First-principles data

Formula; Space group; Case; experiment; Functional; Remark; Result
SrAu3Ga2; No. 191; -; -; optB86b-vdW; -; mean density of states in a window of roughly ±0.2 eV centred on E_F 0.447 states/eV per atom
zinc-blende GaAs; F-43m; -; volume = 22.59 Å³/atom (diffraction); optPBE-vdW; -; volume 24.1 Å³ per atom
PdPtH6; No. 148; (10-10) biaxial strain, ε = +0.8%; -; PBEsol; -; "mean density of states in a window of roughly ±0.2 eV centred on E_F 0.134 states/eV per atom; ΔE vs. the undeformed cell 0.079 meV atom⁻¹; mean biaxial stress (tension positive) 0.422 GPa"
MnFe2Ni; No. 139; (001) biaxial strain, ε = +2%; -; r2SCAN; "doubtful: it relaxed to a cell whose proportions differ from the given one's by over 8%; without LO-TO splitting"; maximum zone-center phonon frequency (no LO-TO splitting) 300 cm^-1
ScFBrI; R3m; -; -; rVV10; -; "Hill shear modulus 13.31 GPa; E_Hill 35.46 GPa; elastic stiffness coefficient c11 88.17 GPa; elastic stiffness coefficient c12 50.66 GPa; elastic stiffness coefficient c13 11.93 GPa"
Ag2Si; No. 166; -; -; HISS; -; mean density of states in a window of roughly ±0.2 eV centred on E_F 0.183 states/eV per atom
KAuICl; No. 160; -; -; PBEsol; -; volume 44.5 Å³ per atom
MgMo2O4; No. 227; under 12 GPa pressure; -; r2SCAN; -; mean density of states in a window of roughly ±0.4 eV centred on E_F 0.429 states/eV per atom
PbCaF4; No. 123; -; -; PBEsol; -; static dielectric constant 15.0
TiGeSi2O8; Immm; -0.8% biaxial strain in the (001) plane; -; r2SCAN; -; static dielectric constant 19.4
AgLaF4; No. 123; -; -; PBEsol+D3(BJ); -; formation energy -3.13 eV/atom
W2InGaO8; Imm2; at 4.5 GPa; -; r2SCAN; -; volume 11.1 Å³ per atom
InGa3P2Sb2; No. 156; -; -; r2SCAN; -; lowest zone-center optical phonon frequency (negative if imaginary) 39.96 cm^-1
TiPt2Ga; P63/mmc; -; -; MS0; -; volume 15.7 Å³ per atom
NaAlS2; P-3m1; -; -; PET-MAD-S 1.6 (machine-learned potential); -; "elastic stiffness coefficient c44 26.55 GPa; VRH Poisson's ratio 0.244; polycrystalline P-wave velocity 6.567 km/s; polycrystalline shear wave velocity 3.823 km/s; elastic Debye temperature θ_D 481.4 K"
TiPt2S2Se4; No. 156; (0001) biaxial strain, ε = -1.5%; -; rVV10; -; calculated E_g 0.00 eV